Compound  Space group  Case  Theory  Remark  Result  measured
TiTaMnPt  F-43m  -  r²SCAN  -  formation energy per atom -0.31 eV per atom  -
full-Heusler LuPd$_{2}$Sn  -  applied [001]–[110] shear of +0.75%  GGA-PBEsol  -  DOS near E$_{F}$ (about ±0.2 eV) 0.436 states/eV per atom; mean Fermi speed 5.703 10⁵ m/s; Drude ħω_p (rms average over x, y and z) 4.752 eV; orientationally averaged ρλ figure of merit 13.68 10⁻¹⁶ Ω m²; elastic strain energy 0.145 meV/atom; σ$_{shear}$ 0.335 GPa  -
ordered GaP$_{0.6}$As$_{0.4}$  C2  -  AM05  -  computed band gap E$_{g}$ 1.29 eV  GaP0.6As0.4 (alloy, F-43m): band gap 2.1 eV (300 K)
PbS  P2$_{1}$/m  at 1.5 GPa  r²SCAN  -  V/N 28.6 Å3/atom  PbS (Fm-3m) at ambient pressure: volume 25.86 Å³/atom (120 K, diffraction)
BaSrZnF$_{6}$  Imm2  -  r²SCAN  -  ρ 4.889 g/cm3; average nearest-neighbour interatomic distance 2.269 Å; lattice parameter a 4.163 Å; unit-cell edge length b 5.707 Å; lattice constant c 11.56 Å; mean distance between the zinc site and the 8 closest atoms 2.277 Å  -
Mg$_{3}$Nb$_{2}$O$_{8}$  R-3m  -  TASK  doubtful  conduction-band effective mass 2.81 mₑ  -
Mg3HgS4  Cmmm  -  HISS  without LO-TO splitting  ω$_{max}$(Γ) 328 1/cm  -
Ag2CdSnTe4  I-42m  -  LDA  -  V/N 31.7 Å3/atom  -
bcc Au  -  -  GGA-PBEsol  -  computed band gap E$_{g}$ 0.00 eV  Au (Fm-3m): band gap 0 eV (a metal, no gap)
W2Mo  Cmcm  -  HSE  -  V/N 15.7 Å3/atom  -
monoclinic HfO$_{2}$  P2$_{1}$/c  ε$_{biax}$ = +2% in the (010) plane  HSE06+BSE  -  refractive index at 589 nm including excitonic effects 2.220  HfO2 (monoclinic, P21/c): refractive index 2.01 (film, at 550 nm, spectroscopic ellipsometry)
In$_{3}$GaAlP$_{5}$  R3m  -  GGA-PBEsol  doubtful  orientationally averaged electronic relative permittivity ε$_{r}$,∞ 10.57; static refractive index n(0) averaged over directions 3.251  -
CrGa$_{2}$S$_{4}$  P-3m1  ε$_{biax}$ = -1.5% in the (0001) plane  r2SCAN+rVV10+SOC  -  DOS near E$_{F}$ (about ±0.2 eV) 0.501 states/eV per atom; maximum site-projected spin moment 3.606 Bohr magnetons; largest orbital moment magnitude on any atom 0.017 Bohr magnetons  -
In3PSb2  Imm2  -  GGA-PBEsol  -  bulk modulus 49 GPa  -
In$_{2}$SeBr$_{3}$Cl  Fmm2  -  GGA-PBEsol  -  formation energy per atom -0.52 eV per atom  -
Cu$_{6}$Ge$_{2}$S  P-62m  -  r²SCAN  -  V/N 13.4 Å3/atom  -
VCr  C2/c  -  MACE-MPA-0 (machine-learned potential)  -  V/N 12.4 Å3/atom  -
Sc$_{2}$In$_{2}$AlN$_{5}$  R3m  -  HSE  -  computed band gap E$_{g}$ 2.98 eV  -
RbScTe$_{2}$  P6$_{3}$/mmc  -  GGA-PBEsol  doubtful  static dielectric constant κ 16.2  -
Ga$_{2}$AlP$_{2}$Sb  Imm2  -  MACE-MPA-0 (machine-learned potential)  -  G$_{H}$ 37.28 GPa; isotropic Young's modulus in the Voigt–Reuss–Hill (VRH) scheme 95.20 GPa; Poisson's ratio (Voigt–Reuss–Hill average) 0.277; empirically estimated Vickers hardness 5.629 GPa; isotropic aggregate V$_{P}$ 5.410 km s⁻¹; aggregate shear-wave velocity V$_{S}$ 3.005 km s⁻¹  -
Hf2TiN  P63/mmc  -  OFR2  -  V/N 15.9 Å3/atom  -
Pt$_{3}$Ag$_{2}$Cu  P-3m1  -  GGA-PBEsol  -  V/N 14.9 Å3/atom  -
La$_{3}$P$_{2}$O  Immm  -  r²SCAN  -  lowest Γ-point phonon frequency excluding acoustic modes (imaginary reported as negative) -89.85 1/cm  -
ordered Sn$_{0.4}$Si$_{0.6}$  Imm2  -  r²SCAN  -  DOS near E$_{F}$ (about ±0.2 eV) 0.045 states/eV per atom  -
CaLaCuGa  F-43m  -  vdW-DF-C09  -  formation energy per atom -0.32 eV per atom  -
NiAs-type PtSn  P63/mmc  +1.6% biaxial strain in the (11-20) plane, other dimensions held  GGA-PBEsol  -  lowest Γ-point phonon frequency excluding acoustic modes (imaginary reported as negative) 69.56 1/cm  -
Ni3PtN  Pm-3m  -  MACE-MPA-0 (machine-learned potential)  without LO-TO splitting  ω$_{max}$(Γ) 439 1/cm  -
LiHfRhSn  F-43m  -  DD-r2SCANH  -  computed E$_{g}$^dir 2.287 eV  -
CsPtO$_{6}$I  P312  -  WC  doubtful  hole effective mass (harmonic mean over directions) 3.314 mₑ  -
Sc$_{3}$Pt$_{2}$Au  P4/mmm  -  PET-OMat-S (machine-learned potential)  -  lowest Γ-point phonon frequency excluding acoustic modes (imaginary reported as negative) 49.26 1/cm  -
ScAlTe$_{3}$  P2$_{1}$/m  -  LDA  -  formation energy per atom -0.73 eV per atom  -
1T-PdSe$_{2}$  -  -  HSE  -  lowest Γ-point phonon frequency excluding acoustic modes (imaginary reported as negative) 149.2 1/cm  -